rhombohedral ordered Na$_{0.5}$Li$_{0.5}$NbO$_3$ (space group No. 146), +3.6% equibiaxial strain in (0001) / mBJ (remark: doubtful: the k-points may have missed a band edge, or a crossing of bands) / mean electron mass 1.40 electron masses
ordered Sb$_2$Se$_{2.5}$S$_{0.5}$, nanosheet, uniaxial strain of -0.8% in the sheet plane, transverse to the shortest primitive vector / r2SCAN / electron affinity 4.59 eV
tetragonal RhPt (space group No. 123), +1.6% equibiaxial strain in (110) / PBEsol+SOC / density of states within about 0.2 eV of the Fermi level 1.622 states/eV per atom
orthorhombic Ba$_2$OI$_2$ (space group No. 65) / PBEsol / volume 35.0 Å³ per atom
Hf4Zr3Mn (space group Pmm2), +1.12% shear strain between [001] and [010] / LDA / net moment 0.42 μB per atom
monoclinic ordered La$_4$N$_2$S$_{1.5}$Se$_{1.5}$ (space group No. 6), -2.25% equibiaxial strain in (001) / HSE06@PBE / computed band gap 1.81 eV
Ag2NiSn (space group F-43m), -1.5% uniaxial strain along [001] / WC / computed band gap 0.00 eV
TiNbAlC (space group P-3m1), +2.4% uniaxial strain along [0001] / r2SCAN / lattice constant a 3.064 Å / lattice constant c 14.20 Å / density 5.173 g/cm³ / mean distance to the nearest neighbour 2.340 Å / shortest distance from Ti to its first shell of neighbours 2.115 Å / longest distance from Ti to its first shell of neighbours 2.115 Å
tetragonal Sr$_2$TiNbO$_6$ (space group No. 123), under 2 GPa pressure / PBEsol / density of states within about 0.2 eV of the Fermi level 0.195 states/eV per atom
trigonal Se (space group P3121) / PBE+D3(BJ) (remark: doubtful: it relaxed to a cell whose proportions differ from the given one's by over 8%) / bulk modulus 28 GPa [experiment: bulk modulus 9.1 GPa (hexagonal, 298 K)]
rhombohedral ordered AlP$_{0.5}$As$_{0.5}$ (space group No. 160), -1.5% axial strain in the [0001] direction / GW (G0W0@PBE) / computed smallest direct gap 2.900 eV
tetragonal CoNi$_2$Si$_6$ (space group No. 139), +0.5% equibiaxial strain in (110) / PBE / strain normal to the (110) plane -0.559 %
monoclinic BiSb$_3$Se$_4$Te$_2$ (space group No. 6), -1.5% equibiaxial strain in (001) / PBE+D3 / hole mass (harmonic mean over directions) 0.164 m_e / energy relative to the unstrained cell 3.291 meV/atom / mean in-plane stress, positive in tension -1.182 GPa
L12 MnZn$_3$ (space group No. 221) / PBE (remark: not the ground state) / elastic constant C12 65.75 GPa / elastic constant C44 67.33 GPa / largest spin moment on one atom 2.879 μB / Poisson's ratio (Hill average) 0.265 / longitudinal speed of sound in a polycrystal 4.405 km/s / transverse speed of sound in a polycrystal 2.491 km/s [experiment: MnZn3 (α): ordered moment 2.5 μB (for Mn, neutron diffraction)]
orthorhombic Ru$_3$Co$_2$NiCu$_2$ (space group No. 21) / PBEsol / volume 11.8 Å³ per atom
orthorhombic HfNbW2Mo2 intermetallic (space group No. 44), fixed HfZrW2Mo2 cell / PBEsol / density of states within about 0.2 eV of the Fermi level 0.565 states/eV per atom
rhombohedral ordered Cd$_{0.5}$Zn$_{0.5}$S (space group No. 160), strained +1.12% in shear between [11$\bar{2}$0] and [1$\bar{1}$00] / HSE06@PBE / computed smallest direct gap 2.189 eV
monoclinic Ag$_2$ZnSiSe$_4$ (space group No. 5), atomic ordering with C2 symmetry / LDA (remark: doubtful: it includes the strain energy of another functional's geometry) / energy relative to the I-4 order 89.42 meV/atom
wurtzite GaP (space group No. 186) / GW (G0W0@LDA) / computed band gap 1.95 eV [experiment: GaP (P63mc): band gap 2.19 eV (nanostructure, film, 10 K, photoluminescence excitation)]
Sn2FeNbO6 (space group Pmm2) / PET-OMat-S (machine-learned potential) / volume 14.4 Å³ per atom
GeTe, nanosheet / PBEsol / lowest optical phonon at the zone centre (negative if imaginary) 52.28 cm⁻¹
VO$_2$(R) / PBEsol / volume 9.6 Å³ per atom [experiment: volume 9.77 Å³/atom (diffraction)]
orthorhombic ordered CdS$_{0.5}$Se$_{0.5}$ (space group No. 31) / SevenNet-0 (machine-learned potential) / volume 28.0 Å³ per atom
monoclinic ZrSi$_5$N$_8$ (space group No. 6), +1.5% equibiaxial strain in (010) / PBE / lattice constant a 7.947 Å / lattice constant b 2.986 Å / lattice constant c 7.999 Å / density 3.410 g/cm³ / mean distance to the nearest neighbour 1.775 Å / shortest distance from Si to its first shell of neighbours 1.709 Å